First-principles data

CoGe2 (Cmce) (at 8 GPa) was studied in PET-OMAD-S (machine-learned potential), where its volume equals 13.3 Å³/atom.

Within PW91, Ag₄PdNiSn₂ (P4̄m2) (remark: doubtful) is found to have a density of states at the Fermi level of 0.425 states/eV per atom.

Within LDA, α-gallium(III) phosphate ((0001) biaxial strain, ε = +2.4%) is found to have a strain normal to the (0001) plane of -1.118 %.

orthorhombic CaCl2 (Pnnm) (-1% biaxial strain in the (100) plane) was studied in PBEsol, where its lowest optical phonon at the zone centre (negative if imaginary) equals 17.51 cm⁻¹, its mean electronic relative permittivity equals 2.874 and its long-wavelength refractive index (mean over directions) equals 1.695. Experimentally, unstrained CaCl2 (hydrophilite, Pnnm) has a refractive index of 1.605 (at 589 nm).

AuGaAlP₃ (P3m1) was studied in HSE03, where its calculated band gap equals 0.00 eV.

Within PBE+D3(BJ), NiO₂ (nickel(IV) oxide) (R3̄m) is found to have a mean electron effective mass of 1.02 m_e.

Na₂MnCl₄ (Pbam) (antiferromagnetic order between adjacent (010) planes) was studied in PBEsol+U (remark: doubtful: it includes the strain energy of another functional's geometry), where its energy relative to the ferromagnetic start equals -0.47 meV per Mn atom.

Within PBEsol, a sheet of PtS2 is found to have a mean in-plane Young's modulus of the sheet of 81.48 N/m.

Within PBE, NaYGe₂O₆ (P4/mmm) (under an applied pressure of 4 GPa) is found to have a calculated smallest direct gap of 2.319 eV.

Zn₃TeO₆ (trizinc tellurate) (R3) was studied in PBEsol, where its mean electron effective mass equals 0.22 m_e.

TiTaRuAl (Pmmm) was studied in PBEsol, where its bulk modulus equals 191 GPa.

FeNiN (P4/mmm) ((001) biaxial strain, ε = +1%) was studied in PET-OMat-S (machine-learned potential), where its energy relative to the unstrained cell equals 2.524 meV/atom and its mean in-plane stress, positive in tension equals 4.204 GPa.

Pt₃NiAl₄ (R3) ((0001) biaxial strain, ε = +1%) was studied in PET-OMAD-S (machine-learned potential), where its energy relative to the unstrained cell equals 2.368 meV/atom and its mean in-plane stress, positive in tension equals 2.695 GPa.

Sn₂ScTaO₆ (Fm3̄m) (under an applied pressure of 20 GPa) was studied in PET-MAD-S 1.6 (machine-learned potential), where its volume equals 12.0 Å³/atom.

Within rev-vdW-DF2, Ge4S2SeTe (Cm) is found to have a density of 4.937 g/cm³, a mean distance to the nearest neighbour of 2.524 Å, a lattice constant a of 8.922 Å, a lattice constant b of 7.744 Å, a lattice constant c of 11.75 Å and a β of the conventional cell of 111.6 °.

Within PET-OMat-S (machine-learned potential), BaNb₃O₆ (R3m) (uniaxial [0001] strain of -1%) is found to have a volume of 12.9 Å³/atom. In experiments on unstrained BaNb3O6 (R3m), the volume is 13.19 Å³/atom (diffraction).

Within r2SCAN, NbSi6C7 (R3m) (+2% biaxial strain in the (0001) plane) is found to have a density of states within about 0.4 eV of the Fermi level of 0.153 states/eV per atom, an energy relative to the unstrained cell of 14.47 meV/atom and a mean in-plane stress, positive in tension of 10.17 GPa.

SrZrPt4 (F-43m) was studied in PBE, where its density of states within about 0.2 eV of the Fermi level equals 0.460 states/eV per atom.

Within PBE, SnGeSi₄As₈ (Pm) is found to have a density of 4.149 g/cm³, a mean distance to the nearest neighbour of 2.435 Å, a lattice constant a of 10.16 Å, a lattice constant b of 3.811 Å, a lattice constant c of 10.38 Å and a β of the conventional cell of 116.0 °.

Na2TaNbO6 (Pm) was studied in BLYP (remark: doubtful), where its hole mass (harmonic mean over directions) equals 1.642 m_e.

Within PBE, Ta₂NbW₂C₅ (R3̄m) (under an applied pressure of 10 GPa) is found to have a density of states within about 0.2 eV of the Fermi level of 0.313 states/eV per atom.

Within LDA, WCrO₄ (Immm) (sheared by +4.5% between the [001] and [010] axes) is found to have a density of states within about 0.4 eV of the Fermi level of 0.215 states/eV per atom and a largest spin moment on one atom of 2.510 μB.

Mg₂SnSiO₆ (R3) was studied in PBEsol, where its lowest optical phonon at the zone centre (negative if imaginary) equals 195.4 cm⁻¹.

K2NaAlF6 (Fm-3m) (+1% biaxial strain in the (111) plane) was studied in HSE03, where its calculated smallest direct gap equals 9.000 eV.